Computed values

| crystal | symmetry | method | bulk modulus B_0 [GPa] | experimental value |
|---|---|---|---|---|
| bcc tantalum metal | - | r²SCAN | 204 | bulk modulus 196.3 GPa |
| Mg10Si3O18H4 | Pnn2 | RPBE | 125 | Mg10Si3O18H4 (superhydrous phase B, Pnnm): bulk modulus 142.6 GPa (quartz pressure standard, diamond anvil cell) |
| cubic scandia | - | AM05 | 176 | bulk modulus 189 GPa (powder, equation of state) |
| A15 Nb3Sn | Pm-3n | rev-vdW-DF2 | 171 | bulk modulus 154 GPa (300 K) |